Simulation summary

compound & space group & case & functional & remark & result & experimental value \\
\hline
Mo$_{12}$O$_{48}$Sc$_{7}$Ta & P1 & - & r2SCAN & - & mean atomic volume 18.2 Å³/atom & - \\
AlC$_{2}$V$_{3}$ & P6$_{3}$/mmc & (10$\bar{1}$0) surface plane & r2SCAN & - & WF 4.26 eV & - \\
Ir$_{6}$Ti$_{5}$V & Immm & neutral Ti vacancy, at the Ti-rich extreme & r2SCAN & - & E$_{f}$ 3.10 eV & - \\
Bi$_{2}$OS$_{2}$ & P4/nmm & start: r²SCAN & G₀W₀@r2SCAN & - & minimum direct G0W0 band gap (r2SCAN starting point) 1.36 eV; E$_{g}$,dir − E$_{g}$ (G0W0 on r2SCAN) 0.00 eV & band gap = 0.99 eV (tetragonal layered, CeOBiS2 type, powder, diffuse reflectance) \\
alpha-lead tin fluoride & P4/nmm & - & r2SCAN+rVV10 & - & mean atomic volume 15.6 Å³/atom & - \\
Ag$_{2}$GeHgSSe$_{3}$ & Cm & - & r2SCAN+rVV10 & - & net magnetic moment μ 0.00 μ_B/atom & - \\
AsAuO$_{4}$ & C2/c & - & HSE06 & - & theoretical bandgap 3.70 eV & - \\
Fe7Al3 & R-3m & (0001) surface, slab: large & RPBE & - & energy of adsorption of COOH (GGA-RPBE) -1.05 eV; energy of adsorption of HCOO (GGA-RPBE) -2.06 eV; difference in adsorption energies ΔΔE_ads(COOH − HCOO) at the RPBE level 1.009 eV & - \\
Fe2Rh2Ga & R-3m & (01-15) surface & RPBE & - & O adsorption energy (RPBE) -0.139 eV & - \\
CoB2O4 & C2/c & - & r2SCAN+U & - & mean atomic volume 7.9 Å³/atom & - \\
Mg$_{2}$SSe & R$\bar{3}$m & - & diffusion Monte Carlo on cohesion (with LDA's fixed nodes) & - & DMC cohesive energy 3.69 eV per atom & - \\
Dy3Al5O12 & Ia-3d & - & derived from HSE06+D3, and from the study of self-trapping (r2SCAN, with the carrier's self-interaction removed), with any spin-orbit correction & 4f levels left out & theoretical bandgap with any SOC correction, minus the depth of the hole polaron level 4.21 eV & - \\
IrTc & P$\bar{6}$m2 & - & r2SCAN & - & mean atomic volume 14.1 Å³/atom & - \\
cryolite-type sodium hexafluoroyttrate & - & - & HSE06 & - & theoretical minimum direct band gap 8.98 eV & - \\
Ga$_{2}$O$_{5}$Sr$_{2}$ & Pbca & interstitial Al & the study of a defect (r2SCAN, against HSE06's band edges) & - & defect formation energy at mid-gap under the most favorable growth conditions 1.00 eV; midgap interstitial formation energy E$_{form}$ relative to the elemental phase -2.04 eV & - \\
RbLaW$_{2}$O$_{8}$ (rubidium lanthanum tungstate) & C2/m & - & HSE06 & - & theoretical minimum direct band gap 5.29 eV; crystallographic density D$_{x}$ 6.77 g/cc; E$_{compound}$ − E$_{competing}$ phases -28 meV/atom & - \\
As$_{3}$O$_{8}$Tl & P$\bar{3}$ & - & r2SCAN & - & net magnetic moment μ 0.00 μ_B/atom & - \\
gamma′-trinickel aluminide & Pm$\bar{3}$m & (111) surface plane & RPBE & - & H adsorption energy (RPBE) -0.68 eV; energy of adsorption of OH (GGA-RPBE) -0.17 eV; ΔE(*H) − ΔE(*OH) (GGA-RPBE) -0.51 eV & - \\
Mg$_{2}$Ni$_{3}$O$_{8}$ & C2/m & W-on-Ni substitution & r2SCAN, against HSE06's band edges & - & defect emission peak energy 1.13 eV; classical capture barrier 0.61 eV & - \\
Al$_{3}$OY$_{6}$ & Cmc2$_{1}$ & - & r2SCAN & - & mean atomic volume 25.6 Å³/atom & - \\
NaLi3GeO4 & I4/m & - & r2SCAN & - & net magnetic moment μ 0.00 μ_B/atom & - \\
Ag$_{3}$CsEr$_{2}$Te$_{5}$ & Cmcm & - & r2SCAN+rVV10 & - & shear elastic modulus 20 GPa; Young's modulus (Y) 51 GPa & - \\
Ca$_{7}$F$_{48}$FeNb$_{8}$ & P$\bar{1}$ & - & Slack's formula on r2SCAN's elastic constants & - & lattice thermal conductivity at room temperature from the Slack model 1.7 W/mK & - \\
AuBaGeZn$_{2}$ & I4mm & neutral Zn vacancy, at the Zn-rich extreme & r2SCAN & - & E$_{f}$ 0.80 eV & - \\